crystal  space group  functional  Ce³⁺ 4f→5d_1 excitation energy [eV]  Ce³⁺ 5d–4f emission energy [eV]
Ca(PF6)F  P-1, no. 2  PBEsol ΔSCF, scaled to measurement  4.61  4.37